Computed values

Zr2TiHfS8 in C222 ((100) biaxial strain, ε = +3%) was studied in DFT-PBE, where its calculated smallest direct gap equals 0.285 eV.

ZrSSe in C2/m was studied in DFT-PBE, where its calculated smallest direct gap equals 0.183 eV.

Experimentally, Ge (Fd-3m) at ambient pressure has a volume of 22.63 Å³/atom (298 K, diffraction). Within DFT-PBE, bcc Ge (pressurized to 0.5 GPa) is found to have an atomic volume of 19 Å³ per atom.

V2Au4O7 in P-3m1 (in the unit cell of Tl4V2O7) was studied in DFT-PBE, where its mean distance to the closest neighbouring atom equals 1.923 Å and its first-shell ⟨d⟩ at the Au site equals 2.903 Å.

Within DFT (LDA), ZrSi in Cmmm is found to have a DOS within ~0.2 eV of E_F of 0.446 states/eV per atom and a Fermi-surface average of v_F of 5.183 10⁵ m/s.

Within DFT-PBEsol, ordered HgTe0.5S0.5 in R-3m (in the unit cell of Pb2TeS) (remark: doubtful) is found to have a Fermi-surface average of v_F of 5.369 10⁵ m/s.

Within PBE+D3(BJ), ZnCu2P2 in I4/mmm is found to have an atomic volume of 14 Å³ per atom.

Measurements on C (diamond, Fd-3m) find a smallest direct gap of 7.02 eV (single crystal, 295 K, reflectance). Within DFT-PBE, C in Cmcm is found to have a calculated smallest direct gap of 3.609 eV.